First-principles data

Measurements on GaP (P63mc) find a band gap of 2.19 eV (nanostructure, film, 10 K, photoluminescence excitation). Calculations on Pd at the Ga position (Pd(Ga)) in wurtzite gallium phosphide (space group P6_3mc) (1 out of 18) with r2SCAN meta-GGA (remark: doubtful: the moment doesn't fit the electron count, so bands are partly filled on this k-mesh) yield a calculated maximum bandgap in the neighbourhood of the Fermi energy of 1.125 eV and a calculated electronic gap between occupied and empty levels of 0.000 eV.
Calculations on monoclinic Sn3PtS8 (tin platinum sulfide) (space group P2/m) with rev-vdW-DF2 yield an E_form of -0.52 eV/atom.